Simulation summary

r²SCAN with HSE06 band edges run on lanthanum fluoride selenide (LaSeF) (P63/mmc), chlorine dopant on a selenium site, in the growth that favours it most (remark: further charges may be stable) finished: formation energy with Fermi level at valence band top (charge 0) = 0.26 eV
GW (G0W0 from HSE06) run on tetragonal palladium sulfide finished: computed least direct gap = 1.06 eV, computed band gap with spin-orbit coupling = 0.86 eV, computed least direct gap with spin-orbit coupling = 0.99 eV [experiment: band gap = 1.6 eV (approximate, n-type), optical gap = 1.6 eV (at an unstated temperature)]
r²SCAN+rVV10 run on CsUS2 (P63/mmc) finished: site moments (U) = 2.54 μB
DFT-r2SCAN run on LiPu2N3 (Immm) finished: field gradient Vzz (Li) = -0.32 ×10²¹ V/m², field gradient's asymmetry (Li) = 0.29, quadrupole coupling size (Li) = 0.314 MHz, highest NQR line (Li) = 0.159 MHz
DFT-r2SCAN run on Co2Rh3Pt2 (Cmmm) finished: field gradient Vzz (Pt) = -5.36 ×10²¹ V/m², field gradient's asymmetry (Pt) = 0.84
r²SCAN+SOC run on TiCoCuGa (F-43m) finished: orbital moments (spins along [1 −1 1], Ti) = -0.011 μB
r²SCAN+U run on CaLa7Mn8O24 (P4/mmm) finished: nearest neighbours (Mn–O) = 1.96 Å, nearest neighbours (Ca–O) = 2.40 Å, nearest neighbours (La–O) = 2.43 Å
HSE06+SOC run on PbSnTe2 (R3m), holes finished: Seebeck coefficient at 900 K (doping 1e+19 per cm³) = -3 μV/K
DFT-r2SCAN run on Pd3Cu4Au (P4/mmm), 197Au Mössbauer spectrum finished: quadrupole splitting (Au) = -0.75 mm/s, field gradient Vzz (Au) = -7.06 ×10²¹ V/m², field gradient's asymmetry (Au) = 0.00
DFT-r2SCAN run on CaYZnIn (P4mm) finished: field gradient Vzz (In) = -7.12 ×10²¹ V/m², field gradient's asymmetry (In) = 0.00
DFT-r2SCAN run on La2ZrIrP2O2 (P-4m2), 193Ir Mössbauer spectrum finished: quadrupole splitting (Ir) = 2.41 mm/s, field gradient Vzz (Ir) = 15.6 ×10²¹ V/m², field gradient's asymmetry (Ir) = 0.00
DFT-r2SCAN run on MnAu2Zn3 (Cmmm) finished: quadrupole coupling size (Au) = 119 MHz, highest NQR line (Au) = 60.6 MHz
r²SCAN+SOC run on CoZnSn (Cmcm) finished: orbital moments (spins along [1 −0.69 0], Co) = 0.074 μB
r²SCAN+SOC run on ScB2C2 (Pbam) (remark: The undoped crystal's own electrons and holes change the coefficient by 10 μV/K or more up to 10²¹ per cm³ at 300 K, up to 10²¹ at 600 K and up to 10²¹ at 900 K, and the second set's often at heavier doping and lower temperature too. Those values, of which some even have their sign reversed, hang on the overlap, and on giving electrons and holes the same relaxation time. r2SCAN can close a real gap) finished: undoped Seebeck coefficient with scattering by density of states (900 K) = 4 μV/K
r²SCAN with HSE06 band edges run on Zr(PO4)F (C2/c), Nb on Zr's site finished: emission width at 300 K (hole capture at charge 0) = 0.81 eV
r²SCAN+SOC run on SnGeTe2 (Pnma), electrons (remark: The undoped crystal's own electrons and holes change the coefficient by 10 μV/K or more up to 10¹⁸ per cm³ at 300 K, up to 10¹⁹ at 600 K and up to 10²⁰ at 900 K, and the second set's often at heavier doping and lower temperature too. Those values hang on the gap, and on giving electrons and holes the same relaxation time. r2SCAN usually makes a gap too narrow. HSE06 gives these bands a gap of 0.47 eV) finished: highest power factor over relaxation time (300 K) = 7.6 ×10¹⁰ W/(m K² s), highest power factor over relaxation time (600 K) = 26 ×10¹⁰ W/(m K² s), highest power factor over relaxation time (900 K) = 49 ×10¹⁰ W/(m K² s)
DFT-r2SCAN run on LaMgIr (Pnma), 193Ir Mössbauer spectrum finished: quadrupole splitting (Ir) = -3.44 mm/s, field gradient Vzz (Ir) = -22.0 ×10²¹ V/m², field gradient's asymmetry (Ir) = 0.28
r²SCAN+rVV10 run on La7TcCl12 (R-3) finished: electron density of states mass = 6.1 m_e, effective density of conduction states at 300 K = 3.7e+20 per cm³, hole mass = 1.5 m_e, hole density of states mass = 3.9 m_e, effective density of valence states at 300 K = 1.9e+20 per cm³
HSE06+SOC run on LaGa3(BO3)4 (R32), mobile electrons finished: highest power factor over relaxation time (300 K) = 9.5 ×10¹⁰ W/(m K² s), highest power factor over relaxation time (600 K) = 24 ×10¹⁰ W/(m K² s), highest power factor over relaxation time (900 K) = 35 ×10¹⁰ W/(m K² s)
r²SCAN+SOC run on ZrFe2SiP (I4mm) finished: magnetic anisotropy constant = 0.046 MJ/m³, magnetic anisotropy energy = 0.0094 meV per magnetic atom
r²SCAN with HSE06 band edges run on monoclinic lanthanum vanadate, vanadium antisite on the lanthanum site finished: transition level above valence band (0/-1) = 3.52 eV, transition level below conduction band (0/-1) = 1.63 eV, transition level above valence band (-1/-2) = 5.00 eV, transition level below conduction band (-1/-2) = 0.15 eV
DD-RSH-CAM run on Sr3GeO (Pnma), oxygen-site vacancy (remark: further charges may be stable) finished: transition level above valence band (+1/0) = 0.33 eV, transition level below conduction band (+1/0) = 0.33 eV
r²SCAN with HSE06 band edges run on K2NiF4-type strontium orthostannate (I4/mmm), aluminum dopant on a tin site, in the growth that favours it most (remark: further charges may be stable) finished: formation energy with Fermi level at valence band top (charge 0) = 0.93 eV
r²SCAN+rVV10 run on Ce6US12 (R-3) finished: mean Bader charge (Ce) = 1.95 e, mean Bader charge (U) = 2.18 e, mean Bader charge (S) = -1.15 e